Calculated properties

| Crystal | Symmetry | System | expt. | Theory | Result |
|---|---|---|---|---|---|
| La3CuSn2 | Pnma | (201) surface | - | PBEsol | E_surf 0.92 J/m² |
| cubic perovskite KPaO₃ | - | - | - | r2SCAN | atomic volume 16.5 A^3/atom |
| orthorhombic Pd₃Bi₂P | Cmc2₁, orthorhombic | - | - | r2SCAN | G 28 GPa; Young's modulus E 77 GPa |
| rhombohedral Bi₂Te₃ | - | - | volume = 33.87 Å³/atom (diffraction) | r2SCAN+D4 | atomic volume 35.4 A^3/atom |
| cubic Ti₂WRe | Fm3̄m, cubic | - | - | r2SCAN | mass per unit volume 12.59 g/cm^3; energy above the convex hull of competing phases 155 meV atom⁻¹; cohesive energy per atom 6.35 eV/atom; electronic density of states at the Fermi level N(E_F) 1.40 per eV per atom |
| orthorhombic BaPtAl₆ | Imm2, orthorhombic | - | - | r2SCAN | compression modulus 74 GPa |
| hexagonal Hf₆Pb₂Si | P6̄2m, hexagonal | - | - | r2SCAN | formation enthalpy -0.39 eV/atom |
| BaPt2SnBi | P21/m | - | - | r2SCAN | G 23 GPa; Young's modulus E 63 GPa |
| monoclinic Hf₃₆C₃₀F | C2/m, monoclinic | no spin | - | r2SCAN | mass per unit volume 12.51 g/cm^3; cohesive energy per atom 7.93 eV/atom; electronic density of states at the Fermi level N(E_F) 0.216 per eV per atom |
| tetragonal CaZnSi₂As₄ | I4̄, tetragonal | - | - | r2SCAN | mass per unit volume 3.99 g/cm^3; energy above the convex hull of competing phases 165 meV atom⁻¹; cohesive energy per atom 3.40 eV/atom |
| Ga8SbAs7 | F-43m | - | - | r2SCAN | atomic volume 23.5 A^3/atom |
| orthorhombic HfTi₂N₄ | Pnma, orthorhombic | - | - | r2SCAN | mass per unit volume 7.66 g/cm^3; energy above the convex hull of competing phases 76 meV atom⁻¹; cohesive energy per atom 6.67 eV/atom |
| Ni8GaAs2 | Immm | species: O2 | - | r2SCAN+rVV10 | energy released on O₂ uptake 5.53 eV per molecule; first-step O₂ uptake by mass 3.5 % |
| hexagonal Ba₂Zn₆Si₃ | P6̄2m, hexagonal | - | - | r2SCAN | compression modulus 58 GPa |
| monoclinic TcCd₈Zn₇Si₁₆P₃₂ | C2, monoclinic | - | - | r2SCAN | largest local moment 0.42 Bohr magnetons; J_s 0.00 T; energy gain of the FM state over the most stable alternative spin configuration -3 meV per magnetic atom |
| cubic Pd₂CdAl | Fm3̄m, cubic | - | - | r2SCAN | mass per unit volume 9.36 g/cm^3; energy above the convex hull of competing phases 106 meV atom⁻¹; cohesive energy per atom 3.83 eV/atom; electronic density of states at the Fermi level N(E_F) 0.34 per eV per atom |